First-principles data

FrLiCuPo2 in I-4m2 by HISS -> computed band gap 0.0 eV
Ba4PbO5 in I4, (001) biaxial strain, ε = +2% by evGW0@r²SCAN -> computed band gap 3.6 eV
ordered Sr0.5Ca0.5I2 in P2/m, (100) biaxial strain, ε = +2% by rev-vdW-DF2 -> computed band gap 3.4 eV
monoclinic aluminum niobate, (001) biaxial strain, ε = +2% by HSE06 -> computed band gap 5.1 eV
Rb2Na2MgZn3As4 in Fmm2 by PBE0-1/3 -> computed band gap 1.9 eV
Ta4W2Ti3 in P-3m1 by HSE06 -> computed band gap 0.0 eV
VCuAl2 in P4/mmm, on the lattice of VPtAl2 by r²SCAN+SOC -> computed band gap 0.0 eV
NiSi (nickel monosilicide) in I4_1/amd by HISS -> computed band gap 0.0 eV; vs measured: NiSi (Pnma): band gap 0 eV (a metal, no gap)